[r2SCAN+U] Fe₂O₃ in P1̄: theoretical band gap = 1.68 eV; vs experiment: Fe2O3 (rhombohedral corundum, R-3c): band gap = 2.06 eV (powder, UV-vis diffuse reflectance)
[r2SCAN meta-GGA] CsCl-type RuTa, spin polarization neglected: ρ = 14.92 g cm⁻³, atomization energy per atom = 7.44 eV/atom, DOS(EF) = 1.62 per eV per atom; vs experiment: RuTa (L1_0, P4/mmm): density = 14.83 g/cm³
[r2SCAN meta-GGA] V5OsBeSi in Pmm2: theoretical band gap = 0.00 eV
[r2SCAN meta-GGA] MnAgF₃ in Pnma: formation energy from the elements = -2.21 eV/atom
[r2SCAN meta-GGA] beta-Ga₂MnS₄: formation energy from the elements = -0.91 eV/atom
[HSE06 hybrid DFT] NaBa₄CuO₁₀C₂ in I4̄2m: total magnetic moment per atom = 0.00 μ_B/atom
[r2SCAN+rVV10] CrFeAgF₇ in Cmc2₁: theoretical smallest direct gap = 0.77 eV
[HSE06 hybrid DFT] SrCuTeF in P4/nmm: V/N = 21.0 Å3/atom
[r2SCAN meta-GGA] CaCuGe in P63/mmc: elastic shear modulus = 31 GPa, modulus of elasticity in tension = 79 GPa
[r2SCAN+U] VO in P3m1: ρ = 5.47 g cm⁻³; vs experiment: VO (rock-salt, Fm-3m): density = 5.758 g/cm³ (287 K)
[r2SCAN+D4] La₂GeI₂ in R3̄m: total magnetic moment per atom = 0.00 μ_B/atom
[DD-r2SCANH with spin-orbit coupling] claudetite I (As₂O₃): Eg^dir − Eg (DD-r2SCANH) = 0.22 eV